LiIr (P-6m2): calculated and measured properties

Lattice constant a. Calculations give 2.638 Å with GGA-PBEsol and 2.666 Å with GGA-PBE. Measurements give 2.649 Å (diffraction) and 2.65 Å (hexagonal, isostructural to LiRh (P-6m2), powder XRD).

Volume. Calculations give 13.62 Å³/atom with SevenNet-l3i5 (machine-learned potential), 13.16 Å³/atom with AM05, 13.25 Å³/atom with r2SCAN meta-GGA, 13.62 Å³/atom with CHGNet 0.3.0 (machine-learned potential), 12.74 Å³/atom with DFT-LDA, 13.14 Å³/atom with GGA-PBEsol, 13.13 Å³/atom with r2SCAN+rVV10, 13.83 Å³/atom with vdW-DF, 13.2 Å³/atom with OFR2, 13.13 Å³/atom with PET-OMAD-S (machine-learned potential), 13.18 Å³/atom with revTPSS, 13.26 Å³/atom with vdW-DF-cx, 13.36 Å³/atom with rev-vdW-DF2 and 13.52 Å³/atom with GGA-PBE. In the lab it is 13.36 Å³/atom (diffraction).

Lattice constant c. Calculations give 4.392 Å with GGA-PBE and 4.364 Å with GGA-PBEsol. Experiment gives 4.397 Å (diffraction) and 4.399 Å (hexagonal, isostructural to LiRh (P-6m2), powder XRD).